Calculated properties

Task: estimate the DFT-HSE06 result for barium metaniobate (C2/m, No. 12) (-1.6% axial strain in the [001] direction).
Answer: computed E$_{gap}$ 5.03 eV
Experiment gives unstrained BaNb2O6 (C2221) a band gap of 3.77 eV (powder, diffuse reflectance).